Calculated properties

crystal, symmetry, system, functional, remark, result, experiment
orthorhombic S, C222_1, +0.75% (001) biaxial strain, HSE06+D3, -, calculated band gap 2.94 eV, unstrained S (Fddd): band gap = 2.65 eV (direct)
rhombohedral In2SSe2, R-3m, -, r2SCAN+D3(BJ), -, lowest optical phonon at the zone centre (negative if imaginary) -112.6 cm⁻¹, -
rhombohedral Al4PAsSb2, R3m, "+3.6% shear, axes [1-100] and [11-20]", r²SCAN, without LO-TO splitting, highest zone-center phonon 424 cm⁻¹, -
D03 Fe3Al, -, +2.4% (111) biaxial strain, HSE06, without LO-TO splitting, highest zone-center phonon 348 cm⁻¹, -
hexagonal BaAuSi, P-6m2, -, rSCAN, -, volume 27.2 Å³ per atom, -
antifluorite K2Te, -, +4.5% uniaxial strain parallel to [001], HSE06, -, "calculated smallest direct gap 2.865 eV; energy relative to the unstrained cell 5.445 meV/atom; uniaxial stress, positive in tension 0.879 GPa", -
β-BaHfP2O8, -, -, PBEsol, -, bulk modulus 71 GPa, -
monoclinic NiPtPd8Bi2, C2/m, under 3 GPa, vdW-DF3-opt2, -, calculated band gap 0.00 eV, -
AgCuSn, P-6m2, -, r2SCAN-L, -, density of states within about 0.2 eV of the Fermi level 0.273 states/eV per atom; mean Fermi velocity 9.701 10⁵ m/s, -
Ti4Co2Al5Ga, I4/mmm, -, r²SCAN, -, density of states within about 0.4 eV of the Fermi level 0.615 states/eV per atom; spin polarisation near the Fermi level -7.41 %; highest zone-centre vibration of the computed cell 369.4 cm⁻¹; largest spin moment on one atom 0.681 μB; energy of mixing from Ti2CoAl3 and Ti2CoGa3 in the P4/mmm structure -31.67 meV/atom, -
monoclinic Au2HgSiS3Te, Cm, -, PBEsol, doubtful: it relaxed to a cell whose proportions differ from the given one's by over 8%, volume 23.6 Å³ per atom, -
tetragonal Fe8Co2InSn, I4/mmm, -, PBEsol, -, volume 12.3 Å³ per atom, -
ZrTi3C4, Pmmm, -, OFR2, -, formation energy -0.98 eV per atom, -
tetragonal LaAuAlSi2, I4mm, -, BLYP, -, volume 21.7 Å³ per atom, -
tetragonal Ti2WPd, P4/mmm, -, HSE06, -, elastic constant C13 121.3 GPa; elastic constant C33 291.4 GPa; elastic constant C44 54.07 GPa; Poisson's ratio (Hill average) 0.356; longitudinal speed of sound in a polycrystal 5.087 km/s; transverse speed of sound in a polycrystal 2.408 km/s, -
cubic ZnSe, Fm-3m, -, r²SCAN, -, volume 18.8 Å³ per atom, ZnSe (F-43m): volume = 22.55 Å³/atom (diffraction)
tetragonal PdAuAgCu, I-4m2, -, r²SCAN, -, lowest optical phonon at the zone centre (negative if imaginary) 109.4 cm⁻¹, -
fergusonite LuNbO4, C2/c, -, r²SCAN, -, volume 11.9 Å³ per atom, -
orthorhombic TaNb4Mo, Cmmm, -1% uniaxial strain parallel to [100], PBEsol, -, volume 17.0 Å³ per atom, -
SrAu2Ga, R-3m, -, HSE06, -, transverse speed of sound in a polycrystal 1.584 km/s; elastic Debye temperature 182.7 K, -
hexagonal diamond Si, P6_3/mmc, "+4.5% shear, axes [1-100] and [0001]", PET-MAD-S 1.6 (machine-learned potential), -, lowest optical phonon at the zone centre (negative if imaginary) 122.2 cm⁻¹, -
hexagonal MgGeTe2, P6_3mc, -, LDA, -, hole mass (harmonic mean over directions) 0.322 m_e; shear modulus (Hill average) 8.45 GPa; Young's modulus (Hill average) 23.47 GPa; elastic constant C11 45.45 GPa; elastic constant C12 30.47 GPa, -
Au5Cu, P-62m, -, PET-MAD-S 1.6 (machine-learned potential), -, volume 16.9 Å³ per atom, -
Sr2SnPbSi, Pm, -1.2% biaxial strain in the (010) plane, r²SCAN, -, "density of states within about 0.2 eV of the Fermi level 0.321 states/eV per atom; energy relative to the unstrained cell 2.638 meV/atom; mean in-plane stress, positive in tension -1.141 GPa", -